At the PBEsol level, Bi₃Sc₄Se in Cmmm (pressurized to 1.5 GPa) shows a volume of 24.1 Å³/atom. At the PET-OMat-S (machine-learned potential) level, W₂Ca₆N₆O in R3̄ (pressurized to 6 GPa) shows a volume of 15.7 Å³/atom. In the lab, Fe3O4 (Fd-3m) at ambient pressure shows a volume of 10.57 Å³/atom (diffraction). According to PBEsol, Fe₃O₄ in Cmcm (pressurized to 15 GPa) (remark: not the ground state; doubtful) has a volume of 8.3 Å³/atom. At the PET-OMat-S (machine-learned potential) level, Sn₃AuPd₁₂ in P4/mmm shows a volume of 16.3 Å³/atom. According to PET-MAD-S 1.6 (machine-learned potential), Al₃In₃As₅Sb in P3m1 has a volume of 26.5 Å³/atom. At the PBEsol level, Cu3ZnAl2 in Immm shows a volume of 12.7 Å³/atom. According to PBEsol, ZnMgSr₄Sb₄ in Cm ((001)-plane biaxial strain: +1.5%) has a volume of 32.4 Å³/atom. At the HSE06 level, Sc₅SiSeS₃ in Cm ((010)-plane biaxial strain: -2.4%) shows a volume of 17.9 Å³/atom. According to PBEsol, BiLi₃Se₄ in Cmmm has a volume of 20.4 Å³/atom. According to LDA, AuK₂Rb₂Br₂Cl in P2/m has a volume of 33.1 Å³/atom. At the GFN1-xTB (tight binding) level, Ge3Si3C2 in Pm shows a volume of 18.0 Å³/atom. According to PET-OMat-S (machine-learned potential), Si₃As₄ in P4̄3m has a volume of 22.1 Å³/atom. Measurements on V3Ge (Pm-3n) find a volume of 13.69 Å³/atom (diffraction). According to PET-OMAD-S (machine-learned potential), A15 V3Ge in Pm-3n has a volume of 13.0 Å³/atom. Experimentally, C20H18 (C2) has a volume of 9.16 Å³/atom (130 K, diffraction). At the r²SCAN+D3(BJ) level, C₂₀H₁₈ in C2 shows a volume of 8.7 Å³/atom. According to MACE-MPA-0 (machine-learned potential), Pb2Ti2O5 in Pmmm has a volume of 14.0 Å³/atom. According to vdW-DF-cx, Ba4Bi2S in I4/mmm has a volume of 43.4 Å³/atom. At the r²SCAN-L level, RhMnHf₂ in P4/mmm shows a volume of 16.4 Å³/atom. As measured, Pt2Mo (Immm) at ambient pressure has a volume of 14.77 Å³/atom (diffraction). At the PET-OMAD-S (machine-learned potential) level, Pt₂Mo in Immm (pressurized to 8 GPa) shows a volume of 14.5 Å³/atom. According to r²SCAN, AlBi₂S₄Cl in C2/m (pressurized to 1.5 GPa) has a volume of 22.0 Å³/atom. At the PBEsol level, Pb₄S₂SeTe in R3m shows a volume of 28.1 Å³/atom. At the PBEsol level, Cu₄MgP₂ in R3̄m (-2% strain applied along the [112̄0] axis) shows a volume of 13.4 Å³/atom. According to PET-OMat-S (machine-learned potential), TlBa₂P₂ in Cmc2₁ has a volume of 33.6 Å³/atom. As measured, USb (Fm-3m) has a volume of 29.85 Å³/atom (diffraction). At the rVV10 level, USb in P63/mmc (started as wurtzite) shows a volume of 39.5 Å³/atom. At the PBEsol level, AuAgB₂S₄ in I4̄ shows a volume of 15.6 Å³/atom.